First-principles data

argyrodite-type Ag₇AsS₆ | HSE06+D3 | formation energy from the elements -0.1 eV/atom; vs measured: formation enthalpy = -201 kJ/mol (by electromotive force measurements)
sinoite (disilicon dinitride oxide) | PBE0 | formation energy from the elements -1.7 eV/atom; vs measured: formation enthalpy = -887.5 kJ/mol, or -1.84 eV/atom (sinoite, 298.15 K)
Ba₆BiB₃S₁₂ (P2₁/c) | optB86b-vdW | formation energy from the elements -1.5 eV/atom
cadmium thiochromite thiospinel | HSE06+D3 (remark: D3 may have made this false) | formation energy from the elements -1.1 eV/atom